crystal  space group  case  method  result  expt.
PrNi<sub>2</sub>As<sub>2</sub>  I4/mmm  -  a learned potential, Reuss's bound at 300 K, on a structure that the potential relaxed and DFT didn't  MLIP-predicted bulk modulus (Reuss average) at 300 K 121.4 GPa  -
Pa<sub>3</sub>P<sub>4</sub>  I-43d  -  DFT-r2SCAN  ΔH<sub>f</sub> -1.36 eV/atom  -
TiAu<sub>4</sub>  I4/m  -  DFT-r2SCAN  mean atomic volume 17.0 Å3/atom  -
LiInS<sub>2</sub>  Pmc2<sub>1</sub>  -  DFT-r2SCAN  minimum vertical gap E<sub>g</sub>,dir of the model's initial r²SCAN bands 2.61 eV  LiInS2 (Pna21): band gap 3.56 eV (295 K, optical transmittance)
CrSi2-type HfSn<sub>2</sub>  -  -  PBEsol with the coupling to phonons  electronic heat capacity coefficient γ<sub>el</sub> 3.82 mJ/(mol K²)  -
BaRhH<sub>8</sub>  Fm-3m  -  DFT-r2SCAN  volumetric mass density 4.61 g cm⁻³; formation energy with respect to competing phases 184 meV per atom; cohesive energy of the solid 2.80 eV/atom; DOS at E<sub>F</sub> 0.09 per eV per atom  -
marcasite-type OsTe<sub>2</sub>  -  element: Te  r2SCAN+rVV10, harmonic  single-axis r.m.s. atomic displacement √⟨u²⟩ of Te at T = 298 K (r2SCAN with van der Waals correction) 0.057 angstrom  -
Sr<sub>3</sub>GeO  Pnma  -  DFT-r2SCAN  mean atomic volume 25.8 Å3/atom  volume 25.73 Å³/atom (diffraction)
Y<sub>2</sub>Tl<sub>3</sub>O<sub>2</sub>  I4/mmm  -  r2SCAN+rVV10  volumetric mass density 9.20 g cm⁻³; formation energy with respect to competing phases 5 meV per atom; cohesive energy of the solid 5.05 eV/atom; DOS at E<sub>F</sub> 0.27 per eV per atom  -
Hg2Cd  I4/mmm  -  DFT-r2SCAN  volumetric mass density 11.94 g cm⁻³; formation energy with respect to competing phases 10 meV per atom; cohesive energy of the solid 0.65 eV/atom; DOS at E<sub>F</sub> 0.28 per eV per atom  -
Mg2RuRh  Fm-3m  -  DFT-PBEsol  volumetric mass density 7.11 g cm⁻³; DOS at E<sub>F</sub> 1.32 per eV per atom  -
full-Heusler Na<sub>2</sub>TlSb  -  -  r2SCAN+rVV10  volumetric mass density 5.89 g cm⁻³; formation energy with respect to competing phases 10 meV per atom; cohesive energy of the solid 2.26 eV/atom  -
CaY2Al2  Cmmm  element: Ca  PET-MAD, harmonic (on a structure that the potential relaxed and DFT didn't)  lowest Γ-point optical phonon frequency from a machine-learned potential (negative if imaginary) 110 cm^-1; MLIP highest zone-center phonon frequency without the non-analytical correction 345 cm^-1; phonon ω<sub>min</sub> over cell-doubling q (ML potential, < 0 if imaginary) 47 cm^-1; largest imaginary phonon frequency from a machine-learning potential (given as negative, 0 if none) 0 cm^-1; upper limit of the phonon spectrum predicted by an ML potential 345 cm^-1; average phonon frequency from a machine-learning interatomic potential 168 cm^-1  -
AlHS<sub>2</sub>  Pna2<sub>1</sub>  -  DFT-r2SCAN  volumetric mass density 1.97 g cm⁻³; cohesive energy of the solid 3.77 eV/atom  -
Hg<sub>3</sub>SnF<sub>6</sub>  P-1  -  DFT-r2SCAN  electronic dielectric permittivity ε<sub>el</sub> (r2SCAN meta-GGA) 3.69  -
CaSnSb<sub>2</sub>  P4/mmm  -  DFT-PBEsol  ΔH<sub>f</sub> -0.32 eV/atom  -
MgPtIn<sub>2</sub>  Fm-3m  -  DFT-r2SCAN  net spin moment 0.00 μB/atom  -
SrPbLaF7  Cm  -  DFT-PBEsol  net spin moment 0.00 μB/atom  -
K<sub>2</sub>Li<sub>2</sub>ZrSe<sub>4</sub>  C222  -  DFT-HSE06  calculated band gap E<sub>g</sub> 3.22 eV  -
BaSiN<sub>2</sub>  Cmce  -  r2SCAN+rVV10  mean atomic volume 15.1 Å3/atom  volume 15.09 Å³/atom (150 K, diffraction)
Lu<sub>3</sub>ScBi<sub>4</sub>  Pm-3m  -  linear response in PBEsol  λ<sub>ep</sub> 0.12  -
MgCdSi<sub>2</sub>As<sub>4</sub>  P222<sub>1</sub>  -  r2SCAN, of the electrons alone, at long wavelengths  optical birefringence 0.014; refraction index 3.150  -
Ta3Nb3BeSn2  P-62m  -  DFT-r2SCAN  mean atomic volume 18.1 Å3/atom  -
ScZr<sub>2</sub>O<sub>5</sub>Br  Pmmn  -  r2SCAN+D4  ΔH<sub>f</sub> -3.52 eV/atom  -